DFT results

Task: estimate the PBEsol result for TaNbAl6 (C2/m) (+1.6% uniaxial strain along [001]).
Answer: atomic volume 16 Å^3/atom

Task: estimate the r2SCAN result for tetrataenite (FeNi) (remark: doubtful: it includes the strain energy of another functional's geometry).
Answer: enthalpy of formation -0.1 eV per atom

Q: What does PBEsol give for cubic GaNi2Ru (Fm-3m, cubic) (external pressure of 8 GPa)?
A: The density of states within about 0.2 eV of the Fermi energy is 1.420 states/eV per atom, the ⟨v_F⟩ is 1.525 10⁵ m/s, the spin polarization near E_F is -43.33 % and the highest spin moment of any atom is 0.613 μ_B.

Q: What does PBEsol give for MgAl2O4 spinel (Fd-3m)?
A: The atomic volume is 10 Å^3/atom.
As measured, MgAl2O4 (Fd-3m) has a volume of 9.45 Å³/atom (diffraction).